Ce2SiS5 (P21/c): calculated and measured properties

Band gap
- calculated, HSE06: 3.20 eV
- calculated, r2SCAN: 0.49 eV
- expt.: 2.34 eV (monoclinic)

Density
- calculated, r2SCAN: 4.23 g/cm³
- expt.: 4.28 g/cm³ (monoclinic, X-ray density)

Volume
- calculated, r2SCAN: 23.01 Å³/atom
- expt.: 22.72 Å³/atom (diffraction)